First-principles data

At the vdW-DF-cx level, Ca3Ta2O3Se4 [P63] shows a calculated energy gap of 0.0 eV.

According to HSE06+D3, Sb4S3Se2Te [P3m1] (+0.75% strain applied along the [1-100] axis) has a calculated energy gap of 0.7 eV.

According to HSE, Zr2Ge [P4/nmm] has a calculated energy gap of 0.0 eV.

According to HSE, Rb2LiAgBr2Cl2 [Pmm2] has a calculated energy gap of 3.7 eV.

At the r2SCAN+SOC level, V11Mo [Immm] (uniaxial ε_[010] = +1.5%, ε_⊥ = 0) shows a calculated energy gap of 0.0 eV.

At the BEEF-vdW level, TiB [Pnma] shows a calculated energy gap of 0.0 eV. Measurements on TiB (Pnma) find a band gap of 0 eV (a metal, no gap).

According to GGA-PBEsol, Ba5SrLa2Cd8 [I4/mmm] has a calculated energy gap of 0.0 eV.

According to r2SCAN+rVV10, Ti2CoPd2Si4 [P-3m1] has a calculated energy gap of 0.0 eV.

According to GW (G0W0@r2SCAN), Pb3SnHgTe5 [R3m] has a calculated energy gap of 0.3 eV.

According to HSE, Fe5Ga4Si [P4/mmm] (same cell size and shape as Fe5Al4Si) has a calculated energy gap of 0.0 eV.

At the mBEEF level, Hf3Rh2PdAl3 [P-62m] (-3% biaxial strain in the (0001) plane, other dimensions held) shows a calculated energy gap of 0.0 eV.

At the HISS+SOC level, Ta2V3W [R-3m] (-1% (11-20) biaxial strain) shows a calculated energy gap of 0.0 eV.

At the LDA level, BaYAg4 [F-43m] (same cell size and shape as BaYPt4) shows a calculated energy gap of 0.0 eV.

According to HSE, AgInSn [C2/m] (+1% uniaxial strain along [001]) (remark: doubtful: it relaxed to a cell whose proportions differ from the given one's by over 8%) has a calculated energy gap of 0.0 eV.

According to HSE, MoAs2 [Cmc21] (at 6 GPa) has a calculated energy gap of 0.0 eV. In the lab, MoAs2 (C2/m) at ambient pressure shows a band gap of 0 eV (a metal, no gap).

At the MN12-SX level, Fr2PtF6 [Fm-3m] (same cell size and shape as Fr2NiF6) shows a calculated energy gap of 5.4 eV.

According to LDA, TaRu2In [Fm-3m] has a calculated energy gap of 0.0 eV.

According to PBEsol+D3, Mg2Hg4SSe5 [P3m1] has a calculated energy gap of 0.0 eV.

According to HSE, FeCo3N [Pm-3m] (+1.2% strain applied along the [110] axis) has a calculated energy gap of 0.0 eV.

According to r²SCAN, Ba2MgF6 [I4/mmm] (sheared by +0.75% between the [001] and [100] axes) has a calculated energy gap of 7.6 eV.

At the BEEF-vdW level, Fe3Au5 [P2/m] (remark: not the ground state) shows a calculated energy gap of 0.0 eV.

At the GGA-PBEsol level, stannite Cu2CoSnS4 (remark: not the ground state) shows a calculated energy gap of 0.0 eV.

According to HSE, hexagonal WSi2 [P6222] (+2% uniaxial strain along [0001], other dimensions held) has a calculated energy gap of 0.6 eV. In experiments on WSi2 (hexagonal, P6222), the band gap is 0.4 eV (film, resistivity vs temperature).

At the optB88-vdW level, Ti2WAl2 [C2/m] (-1.2% (001) biaxial strain) shows a calculated energy gap of 0.0 eV.

At the mBEEF level, Mo4CrMn3 [P4/mmm] (+1% (001) biaxial strain) (remark: doubtful) shows a calculated energy gap of 0.0 eV.

At the r2SCAN+D3(BJ) level, Ge2H8N2 [P21/c] (under 2 GPa pressure) shows a calculated energy gap of 3.4 eV.

According to GW (G0W0@r2SCAN), ZnAl2O4 spinel (+1.2% (111) biaxial strain) has a calculated energy gap of 6.6 eV.

At the LDA level, V3Cr3Ge2 [Pmm2] (sheared by +4.5% between the [010] and [001] axes) shows a calculated energy gap of 0.0 eV.

According to GGA-PBEsol, Sr4Sn3O10 [I4/mmm] (+2.4% (100) biaxial strain) has a calculated energy gap of 1.5 eV.

According to HISS, B20 RuSi (ε_biax = +1.5% in the (111) plane, all other strains zero) has a calculated energy gap of 1.0 eV. In experiments on unstrained RuSi (P213), the band gap is 0.31 eV (activated resistivity).

At the r2SCAN+rVV10 level, C16H48Ge4Ga2P2 [P-1] shows a calculated energy gap of 4.3 eV.

At the DD-PBE0+SOC level, YCuSnS3 [P21/m] shows a calculated energy gap of 2.0 eV.